Calculated properties

Compound	Symmetry	Case	Theory	Remark	Volume [Å³ per atom]	experiment
Mg3N2 (magnesium nitride)	P6_3/mmc	+2% (0001) biaxial strain	PET-MAD-S 1.6 (machine-learned potential)	-	12.8	-
WMoRhAg	Pmmm	-	DFT-PBEsol	-	15.0	-
Ba2RuRhGe2	P-4m2	-	DFT-PBEsol	-	25.5	-
Na2HgSiSSe3	Cm	-	DFT-HSE06	-	25.5	-
MgZnO2	P4/nmm	-1% biaxial strain in the (001) plane	rigid-ion Morse (force field)	-	9.2	-
InB3N4	P-43m	-	LAK	-	8.2	-
HfS2 (hafnium disulfide)	R-3m	-	DFT (LDA)	-	21.5	-
Ti2VSi3	Amm2	at 12 GPa	DFT (LDA)	-	12.5	-
PbMgSnS3	Imm2	-	mBEEF	-	23.3	-
InB3N3As	R3m	-	optB88-vdW	-	10.6	-
Tl3TeBr	C2/m	-	DFT-PBEsol	-	34.6	-
Lu5In	P4/mmm	-	vdW-DF2	-	29.1	-
ordered NbTiGe0.5Si0.5	P4mm	-	vdW-DF-cx	-	15.9	-
AlB2N3	P3m1	+1% (11-20) biaxial strain	PET-OMAD-S (machine-learned potential)	-	7.5	-
GeSn6C	P3m1	-	PET-OMAD-S (machine-learned potential)	-	28.0	-
TaSiGe	P3_212	-	PET-OMat-S (machine-learned potential)	-	15.6	-
CuInSiS4	I-4	-1% biaxial strain in the (001) plane	r²SCAN+D4	-	21.3	-
YScAu2Ge2	P3m1	-	MS-B86bl	-	19.6	-
LiYPtSn	F-43m	-	DFT (LDA)	-	17.9	-
BaCuO2	Cmmm	-	r²SCAN+D3(BJ)-ATM	-	14.9	-
MgWRh2	P4/mmm	+1.5% biaxial strain in the (100) plane	r²SCAN+SOC	-	15.1	-
BeCd2S3	Cmc21	-	PET-OMAD-S+D3(BJ) (machine-learned potential)	-	19.9	-
MnAl2	P6/mmm	-	DFT-PBEsol	not the ground state	13.4	-
Ga2AlB2As5	R3m	-	r²SCAN+rVV10+SOC	-	18.9	-
V2Cu	P2_1/m	-	DFT-r2SCAN	-	12.6	-
MgGeS2	P63mc	-	rVV10	-	23.4	-
bcc ruthenium	-	-	EAM (force field)	-	13.4	Ru (P63/mmc): volume 13.55 Å³/atom (diffraction)
Ca2Al2O5 (dicalcium aluminate)	Fmmm	-	DFT-r2SCAN	-	11.4	-
Sn2SeS	Pmc21	-	r²SCAN+rVV10	-	26.0	-
cubic BaZrO3	Pm-3m	-2% uniaxial strain along [001]	DFT-r2SCAN	-	14.7	unstrained BaZrO3 (Pm-3m): volume 14.73 Å³/atom (diffraction)
Tl2Te (thallium(I) telluride)	P-3m1	-	PET-OMat-S (machine-learned potential)	-	39.1	Tl2Te (C2/c): volume 32.68 Å³/atom (293 K, diffraction)
W2Ti4C5Si	P3m1	-	DFT-r2SCAN	-	11.3	-